First-principles data

Ba2YInTe5 [Cmc21]; r²SCAN; ΔEf: -1.58 eV per atom
LaPO₄ [P2₁/c, No. 14]; r2SCAN+rVV10; ΔEf: -3.35 eV per atom [experiment: formation enthalpy = -1994 kJ/mol (powder, 298 K, oxide melt solution calorimetry)]
In₂La₂BaSe₇ [Pbam, No. 55]; revPBE+D3; ΔEf: -1.49 eV per atom
Ni2ZrSn [Fm-3m]; r2SCAN+rVV10, corrected for spin-orbit coupling; ΔEf: -0.52 eV per atom
cubic Laves phase Pt₂Tm; revPBE+D3; ΔEf: -1.05 eV per atom
HgGdCsSe₃ [Cmcm, No. 63]; PBEsol; ΔEf: -1.26 eV per atom
CsCdInTe3 [C2/c]; HSE06; ΔEf: -0.79 eV per atom
beta-NaFeO2-type GaLiS₂; rev-vdW-DF2; ΔEf: -1.08 eV per atom
hexagonal CrH; PBE; ΔEf: -0.01 eV per atom [experiment: formation enthalpy = -6 kJ/mol (298 to 423 K)]
PrScO3 [Pnma]; LDA; ΔEf: -3.81 eV per atom
cubic In₂CdS₄; revTPSS; ΔEf: -0.62 eV per atom
B2 AlIr [Pm-3m, No. 221]; RPBE; ΔEf: -0.92 eV per atom [experiment: formation enthalpy = -0.961 eV per atom (give or take 0.018, by direct synthesis calorimetry)]